DFT results

HfZrGe₂O₈ (No. 82), Ge-site Si (Si_Ge) (site 2 of 2), site fraction 1/4 by SevenNet-l3i5 (machine-learned potential) => substitution energy -3.0 eV
cobalt gallate (CoGa₂O₄) (No. 141), Co-site Sb (Sb_Co), site fraction 1/4 by HSE03 (remark: doubtful: the moment doesn't fit the electron count, so bands are partly filled on this k-mesh) => theoretical widest band gap in the vicinity of the Fermi level 1.917 eV, theoretical HOMO-LUMO energy gap ΔEHL 0.000 eV, total spin magnetic moment of the cell 2.5 μ_B, maximum site-projected spin moment 2.706 μ_B [experimental value: undoped CoGa2O4 (spinel, Fd-3m): optical gap = 3.55 eV (single crystal, ellipsometry)]
IrCo₂Ga₃ (No. 123) by PBEsol => unit-cell parameter a 2.924 Å, cell parameter along the c axis 8.601 Å, density ρ 11.72 g/cm3, average nearest-neighbor distance 2.493 Å, shortest nearest-neighbor distance 2.469 Å
fergusonite yttrium niobate by HSE06@PBE => theoretical Eg^dir 5.755 eV [experimental value: band gap = 4.1 eV (powder, absorption edge and luminescence excitation)]
Mg2ZnO3 (I4/mmm), (001) surface, 12.7 Å film by PBE0@PBE => electron affinity (EA) 1.6 eV
L12 VIr₃, neutral H interstitial (Hᵢ), supercell of 32 atoms, under vanadium-rich conditions by r2SCAN+rVV10 => formation energy 0.6 eV
InGaMgO₄ (112̄0) (No. 160), 8.4-Å-thick slab by LDA (remark: doubtful: it includes the strain energy of another functional's geometry) => surface energy σ 1.5 J/m2
zinc-blende SiGe (F-43m), neutral Si-on-Ge antisite, 32-atom cell, Ge-rich by PBE (remark: doubtful: it includes the strain energy of another functional's geometry) => formation energy -0.2 eV
W₂Ti₂C₃Si (No. 164) by PBEsol => ΔEf -0.5 eV/atom
In₃GaAlAs₅ (No. 160) by PBEsol (remark: without LO-TO splitting) => top zone-centre optical mode 354 cm^-1
cesium aluminate (CsAlO₂) (No. 227), neutral missing Cs atom (v_Cs), 32 atoms per supercell by LDA (remark: doubtful) => total spin magnetic moment of the cell 0.127 μ_B, maximum site-projected spin moment 0.011 μ_B
L10 NiFe, neutral missing Fe atom (v_Fe), 32 atoms per supercell by PBEsol => average outward breathing displacement of the defect's nearest neighbours -0.028 Å, largest displacement of a host atom 0.056 Å
ZrSeTe (No. 156) by PBE+D3(BJ) => DOS within ~0.4 eV of EF 0.267 states/eV per atom
GeCSi₁₀ (No. 8) by r2SCAN => DOS within ~0.4 eV of EF 0.067 states/eV per atom
cristobalite-type germanium dioxide (001) (No. 92), 9.0-Å-thick slab by HSE06@PBE => theoretical Eg^dir 4.079 eV [experimental value: bulk GeO2 (rutile, P42/mnm): band gap = 4.6 eV (single crystal, spectroscopic ellipsometry)]
MgCdCr4Se8 (F-43m) by PBEsol+U => effective mass of electrons 0.44 m₀
Ni₃Sn₂Bi₂ (No. 12) by LDA => ΔEf 0.0 eV/atom
B2 cesium chloride (110), 8.4-Å-thick slab by PBE+D4 (remark: doubtful: it includes the strain energy of another functional's geometry) => surface energy σ 0.2 J/m2
ordered Hf₀.₅Ti₀.₅O₂ (110) (No. 12), 7.2-Å-thick slab by PBE+U => electron affinity (EA) 3.4 eV
C15 MgZn₂, neutral Zn on the Mg site (Zn_Mg), 24 atoms per supercell by PBE => DOS within ~0.4 eV of EF 0.301 states/eV per atom
arsenic telluride (As₂Te₃) (No. 12), two-dimensional (2D) nanosheet, 1 monolayer by PBE+D3(BJ) => ionisation energy 4.7 eV
Ti₃Co₃Ge₂Si (No. 143), Ge-site Al (Al_Ge) (next to 6 Co and 3 Ti), site fraction 1/6 by rSCAN => DOS within ~0.4 eV of EF 0.669 states/eV per atom
Fe₇Ru (No. 187), Fe-site Cu (Cu_Fe) (site 3 of 3), site fraction 1/21 by PBEsol (remark: doubtful: it relaxed to a cell whose proportions differ from the given one's by over 8%) => substitution energy 0.9 eV
Bi₂Sb₂S₃Se₃ (No. 6) by r2SCAN+rVV10 => theoretical widest band gap in the vicinity of the Fermi level 1.084 eV, theoretical HOMO-LUMO energy gap ΔEHL 1.084 eV